First-principles data

Calculations on Ca3SbP in R3c, #161 with DFT-r2SCAN yield a theoretical density of 2.88 g/cm^3, a formation energy ΔEcp relative to the most competing phases of 36 meV/atom and a cohesive energy (E_coh) of 3.69 eV atom⁻¹.

Calculations on Ag5PO4 in P2, #3 with r2SCAN+rVV10 yield a V/N of 14.2 Å³/atom.

With DFT-PBEsol, we obtain for MoPt2-type CrNi2 a shear modulus of 124 GPa and a Young's modulus E of 315 GPa.

With DFT-r2SCAN, we obtain for the (100) surface of Cs2AgScF6 in Fm-3m a γ_surf of 0.38 J/m².

Calculations on Rh3V2O10 in P2_1/c, #14 with DFT-r2SCAN yield a calculated E_gap of 0.00 eV.

With DFT-r2SCAN, we obtain for Mn4Rh2IrGa in I-4m2, #119 a V/N of 13.9 Å³/atom.

With derived from a Pourbaix diagram (r2SCAN, with tabulated energies of ions and oxides), we obtain for orthorhombic CoSe2 in Pnnm a maximum Pourbaix decomposition energy per Co atom at pH 0 from −0.2 to 0.2 V of 0.67 eV.

Calculations on Mn2BiSb in P-6m2 with DFT-r2SCAN yield a net magnetic moment μ of 1.93 μB/atom.

Calculations on Ba3Tc2O7 in I4/mmm with DFT-r2SCAN yield a maximum on-site magnetic moment of 1.52 Bohr magnetons, a magnetization of 0.00 T and an energy by which FM order is favored over the best competing order of -333 meV per magnetic atom.

With r2SCAN+U, we obtain for MgVO2 in Fd-3m, #227 a compression modulus of 176 GPa.

Calculations on TlAuSe in Cmcm, #63 with optB86b-vdW yield a net magnetic moment μ of 0.00 μB/atom.

Calculations on HfMnZn2 in I4/mmm, #139 with DFT-r2SCAN yield a maximum on-site magnetic moment of 3.50 Bohr magnetons, a magnetization of 0.00 T, a Fermi-level spin polarization magnitude of 0.00 % and an energy by which FM order is favored over the best competing order of -8 meV per magnetic atom.